DFT results

B2 RuGa (Pm-3m) / revPBE+D3 / formation energy: -0.4 eV per atom; vs observed: formation enthalpy -0.367 eV per atom (give or take 0.024, by direct synthesis calorimetry)
C14 TiCr2 (P63/mmc) / DFT (PBE) / formation energy: -0.1 eV per atom
Ru2VGe (Fm-3m) / HSE06+D3 / formation energy: -0.8 eV per atom
filled skutterudite CeOs4P12 / DFT (r2SCAN) / formation energy: -0.7 eV per atom
YbAs (Fm-3m) / BEEF-vdW / formation energy: -1.1 eV per atom; vs observed: formation enthalpy -61.8 kcal/mol (NaCl structure)
akimotoite (MgSiO3) / revPBE / formation energy: -2.5 eV per atom; vs observed: formation enthalpy -3.0875 eV/atom (ilmenite, 298 K)
LaIr3 (R-3m) / PET-OMat (a learned potential that was trained on PBE), at its own relaxed structure and not DFT's / formation energy: -0.5 eV per atom
Ti2AlN MAX phase / optB86b-vdW / formation energy: -1.3 eV per atom
Mo5Ge3 (P6_3/mcm) / DFT (r2SCAN) / formation energy: 0.0 eV per atom
alpha-KHF2 / DFT (PBEsol) / formation energy: -2.3 eV per atom; vs observed: formation enthalpy -219.98 kcal/mol (298 K)
corundum-type Mg4Nb2O9 / revPBE+D3 / formation energy: -2.7 eV per atom; vs observed: formation enthalpy -4424 kJ/mol (powder, DSC heat of reaction of MgO with Nb2O5)
Heusler Co2FeSi / r²SCANh / formation energy: -0.5 eV per atom; vs observed: formation enthalpy -154 kJ/mol (powder, 298 K, high-temperature direct synthesis calorimetry)
Ag5SbS4 (Cmc2_1) / BEEF-vdW / formation energy: -0.1 eV per atom
alpha-WB (I41/amd) / RPBE / formation energy: -0.4 eV per atom; vs observed: formation enthalpy -63 kJ/mol (α, tetragonal Bg α-MoB-type, 298 K)
marcasite-type OsP2 / revPBE / formation energy: -0.5 eV per atom; vs observed: formation enthalpy -31.5 kcal/mol (298 K)
Pd2In3 (P-3m1) / optB88-vdW / formation energy: -0.4 eV per atom; vs observed: formation enthalpy -285 kJ/mol (300 K, high-temperature direct drop calorimetry)
FeB-type HfSi (Pnma) / PBE0 / formation energy: -0.9 eV per atom; vs observed: formation enthalpy -142 kJ/mol (298 K)
Rb(H2SeO3)(HSeO3) (P2_12_12_1) / optB88-vdW / formation energy: -1.1 eV per atom
Mn15Si26 (I-42d) / PBE0 / formation energy: 0.1 eV per atom
Ba6Al4(B6O13)(B6O14)(BO3)2 (P-1) / DFT (PBEsol) / formation energy: -2.8 eV per atom
zinc-blende InAs (F-43m) / rev-vdW-DF2 / formation energy: -0.2 eV per atom; vs observed: formation enthalpy -58.6 kJ/mol (298 K)
D022 TaPd3 (I4/mmm) / DFT (r2SCAN) / formation energy: -0.5 eV per atom; vs observed: formation enthalpy -144.4 kJ/mol (direct synthesis calorimetry at 1473 K)
tetragonal TlInTe2 (I4/mcm) / DFT (PBE) / formation energy: -0.4 eV per atom
HgCdSBr (Cmmm) / r²SCANh / formation energy: -0.4 eV per atom